PdNi3Si4 [Pm] | PBE | average volume per atom 13.0 Å3/atom
ZrPtS2Se2 [P2/m] | PBE+D3(BJ) | average volume per atom 21.3 Å3/atom
ordered Mg0.5Zn0.5O [Pmma], -1% (100) biaxial strain | MACE-MPA-0+D3(BJ) (machine-learned potential) | average volume per atom 11.2 Å3/atom
ordered InP0.4As0.6 [Imm2], -0.75% (010) biaxial strain | LDA | average volume per atom 26.3 Å3/atom
KNi2Se2 [I4/mmm], -2% (001) biaxial strain | PBEsol | average volume per atom 19.0 Å3/atom [lab value: unstrained KNi2Se2 (I4/mmm): volume = 20.49 Å³/atom (diffraction)]
silicon dioxide [C2] | PET-OMat-S+D3(BJ) (machine-learned potential) | average volume per atom 17.2 Å3/atom [lab value: SiO2 (P3221): volume = 12.56 Å³/atom (diffraction)]
tin carbide [P63mc], +3% (0001) biaxial strain | PBEsol | average volume per atom 16.6 Å3/atom
hexagonal cadmium telluride [P63mc] | AM05 | average volume per atom 34.7 Å3/atom [lab value: CdTe (F-43m): volume = 34.01 Å³/atom (diffraction)]
HInO2 [Pmn21], +1.5% uniaxial strain along [001] | PET-OMat-S (machine-learned potential) | average volume per atom 10.5 Å3/atom [lab value: unstrained HInO2 (Pmn21): volume = 9.80 Å³/atom (diffraction)]
YTaSe4 [P-4m2] | PBEsol | average volume per atom 23.6 Å3/atom
Li3Zn [I4/mmm] | PBE | average volume per atom 16.5 Å3/atom
HfTiN2 [P-6m2] | PBEsol | average volume per atom 10.7 Å3/atom
NbSiC2 [P3m1] | PBEsol | average volume per atom 12.1 Å3/atom
K3Cd2Cl7 [I4/mmm], -2.25% (100) biaxial strain | MACE-MPA-0 (machine-learned potential) | average volume per atom 29.6 Å3/atom
BaSrZr2O6 [Fm-3m] | LDA | average volume per atom 14.0 Å3/atom
AlPO4 [I-4], +1.2% uniaxial strain along [110] | PBEsol | average volume per atom 16.0 Å3/atom [lab value: unstrained AlPO4 (P3121): volume = 12.89 Å³/atom (diffraction)]
γ-molybdenum monocarbide, at 6 gigapascals | RPBE | average volume per atom 10.3 Å3/atom
PbSn [P63/mmc] | PBE | average volume per atom 33.2 Å3/atom
ordered GaP0.5As0.5 [Cm], +1.2% (010) biaxial strain | GFN1-xTB (tight binding) | average volume per atom 24.8 Å3/atom
Ti2Ni [Fd-3m], at 6 gigapascals | PET-MAD-S 1.6 (machine-learned potential) | average volume per atom 14.2 Å3/atom [lab value: Ti2Ni (Fd-3m) at ambient pressure: volume = 15.11 Å³/atom (diffraction)]
TaMo2N3 [P-3m1], +0.75% biaxial strain in the (10-10) plane | PET-OMat-S (machine-learned potential) | average volume per atom 10.4 Å3/atom
PbZnS2 [P3m1] | rVV10 | average volume per atom 26.8 Å3/atom
Fe2PtCo [Pmmm] | SevenNet-l3i5 (machine-learned potential) | average volume per atom 12.4 Å3/atom
GaTaCGe [P3m1], +1% (0001) biaxial strain | SevenNet-0 (machine-learned potential) (remark: doubtful: it relaxed to a cell whose proportions differ from the given one's by over 8%) | average volume per atom 17.2 Å3/atom
ordered Ba0.5Sr0.5TiO3 [P4/mmm] | PBEsol | average volume per atom 12.2 Å3/atom
orthorhombic InS [Pnnm] | PBEsol | average volume per atom 23.1 Å3/atom [lab value: volume = 23.29 Å³/atom (diffraction)]
ordered W0.25Mo0.75O2 [Pmm2] | rev-vdW-DF2 | average volume per atom 11.5 Å3/atom
MnNiF4 [Cmmm] | CHGNet 0.3.0 (machine-learned potential) | average volume per atom 12.6 Å3/atom
K6AuCuO2 [P-6m2] | PBEsol | average volume per atom 30.2 Å3/atom
K2Sn2H5Br [P4/mmm], at 1 gigapascals | MACE-MPA-0 (machine-learned potential) | average volume per atom 20.6 Å3/atom
RuCo3 [R-3m], -3% (0001) biaxial strain | SevenNet-l3i5 (machine-learned potential) | average volume per atom 11.4 Å3/atom
Ga3P2N [Cc], +1% uniaxial strain along [100] | PET-MAD-S 1.6 (machine-learned potential) | average volume per atom 16.9 Å3/atom